DFT results

Sc2Pt2Ga3Al (space group Cm) | r2SCAN+SOC | density of states within about 0.4 eV of the Fermi energy 0.361 states/eV per atom
TbC3O6H3 (space group R3m) | BEEF-vdW | density of states within about 0.4 eV of the Fermi energy 0.292 states/eV per atom | spin polarization P close to the Fermi level -99.96 % | highest spin magnetic moment among all atomic sites 5.785 μ_B [observed: ordered moment 8.86 μB (for Tb, 1.5 K, neutron powder diffraction in a 3 T field)]
W₃Ti₅Si₈ (space group No. 25), neutral silicon vacancy (site 2 of 4), periodic cell with 32 atoms | BEEF-vdW | density of states within about 0.4 eV of the Fermi energy 0.658 states/eV per atom
Nb₁₀LiGa₇ (space group No. 8), closely spaced dopants | DFT (r2SCAN) | density of states within about 0.4 eV of the Fermi energy 0.498 states/eV per atom
TiAlIr2Co8 (space group P-4m2) | DFT-LDA | density of states within about 0.4 eV of the Fermi energy 1.273 states/eV per atom | spin polarization P close to the Fermi level -58.41 % | highest spin magnetic moment among all atomic sites 1.561 μ_B
FeAl₂B₂ (space group No. 127) | HSEsol | density of states within about 0.4 eV of the Fermi energy 0.240 states/eV per atom | spin polarization P close to the Fermi level -43.07 % | highest spin magnetic moment among all atomic sites 1.399 μ_B
Nb3Ru5B2 (space group P4/mbm), neutral Ru vacancy (4-fold site), 40-atom cell | OFR2 | density of states within about 0.4 eV of the Fermi energy 0.325 states/eV per atom
Ca₅MgGa₂ (space group No. 69) | DFT (r2SCAN) | density of states within about 0.4 eV of the Fermi energy 0.828 states/eV per atom
Y2Zn2In (space group P4/mbm), neutral C interstitial, 30-atom cell | MS-PBEl | density of states within about 0.4 eV of the Fermi energy 0.694 states/eV per atom
TaPt₉Ga₂ (space group No. 123) | WC | density of states within about 0.4 eV of the Fermi energy 0.423 states/eV per atom
La₂Ni₂Au (space group No. 65), lanthanum-site barium, Ba doping level: 25% | BEEF-vdW | density of states within about 0.4 eV of the Fermi energy 0.775 states/eV per atom
ordered Hf₀.₅Ti₀.₅Ge₀.₂₅Si₁.₇₅ (space group No. 5) | hybrid DFT (HSE06) | density of states within about 0.4 eV of the Fermi energy 0.261 states/eV per atom
Ti₂CF₂, neutral fluorine vacancy in a sheet, periodic cell with 45 atoms | hybrid DFT (HSE06) | density of states within about 0.4 eV of the Fermi energy 0.271 states/eV per atom
Zr₃Ti₃FeSe₂ (space group No. 157) | DFT (r2SCAN) | density of states within about 0.4 eV of the Fermi energy 0.709 states/eV per atom
YPd₂Si (space group No. 194) | MS1 | density of states within about 0.4 eV of the Fermi energy 0.449 states/eV per atom
Zr₆GaBi (space group No. 200), gallium-site mercury, 1 in every 4 substituted | DFT (PBEsol) | density of states within about 0.4 eV of the Fermi energy 1.174 states/eV per atom
CaLaPt₄ (space group No. 216), platinum-site nickel, 1 in every 16 substituted | OFR2 | density of states within about 0.4 eV of the Fermi energy 0.600 states/eV per atom
V₃W₃N₄ (space group No. 99), neutral vanadium vacancy (site 2 of 3), periodic cell with 40 atoms | HSE12 | density of states within about 0.4 eV of the Fermi energy 0.285 states/eV per atom
TiNb₂Sn (space group No. 131), niobium-site tantalum, 1 in every 16 substituted | DFT (PBEsol) | density of states within about 0.4 eV of the Fermi energy 1.240 states/eV per atom
HfMoSi (space group No. 157), molybdenum-site niobium, 1 in every 9 substituted | DFT (PBEsol) | density of states within about 0.4 eV of the Fermi energy 0.850 states/eV per atom
Ta₄AlC₃ MAX phase | MGGAC | density of states within about 0.4 eV of the Fermi energy 0.307 states/eV per atom
La2Pt3AgSn4 (space group P-4m2) | optB88-vdW | density of states within about 0.4 eV of the Fermi energy 0.452 states/eV per atom
Ni₂CuSn (space group No. 47) | DFT-LDA | density of states within about 0.4 eV of the Fermi energy 0.574 states/eV per atom
Nb3Mo2 (space group I4/mmm), Fe substituting for Mo, 1 in 10 | hybrid DFT (HSE06) | density of states within about 0.4 eV of the Fermi energy 0.587 states/eV per atom
InCoSb (space group No. 216), neutral native indium interstitial, periodic cell with 24 atoms | DFT (PBEsol) | density of states within about 0.4 eV of the Fermi energy 0.485 states/eV per atom
Au₂Cu₃InSn₆ (space group No. 8) | DFT (PBEsol) | density of states within about 0.4 eV of the Fermi energy 0.352 states/eV per atom
MnCo₂Ge (space group No. 225), germanium-site magnesium, 1 in every 8 substituted | DFT (PBEsol) | density of states within about 0.4 eV of the Fermi energy 0.435 states/eV per atom | spin polarization P close to the Fermi level 68.94 % | total magnetization of the cell 38.01 μ_B | highest spin magnetic moment among all atomic sites 2.935 μ_B
Ca6YSe8 (space group Fm-3m), neutral H interstitial, 30-atom cell | MS1 | density of states within about 0.4 eV of the Fermi energy 0.300 states/eV per atom
Hf₂Pt₉Bi (space group No. 123), neutral hafnium-on-platinum antisite (site 3 of 4), periodic cell with 24 atoms | OFR2 | density of states within about 0.4 eV of the Fermi energy 0.490 states/eV per atom
ZrTiCSe (space group No. 187), neutral interstitial nitrogen atom, periodic cell with 32 atoms | DFT (r2SCAN) | density of states within about 0.4 eV of the Fermi energy 0.304 states/eV per atom
NbWMo₂ (space group No. 225), neutral molybdenum-on-tungsten antisite, periodic cell with 32 atoms | r2SCAN+SOC | density of states within about 0.4 eV of the Fermi energy 0.469 states/eV per atom
Ni₂InTe (space group No. 57) | DFT-LDA | density of states within about 0.4 eV of the Fermi energy 0.602 states/eV per atom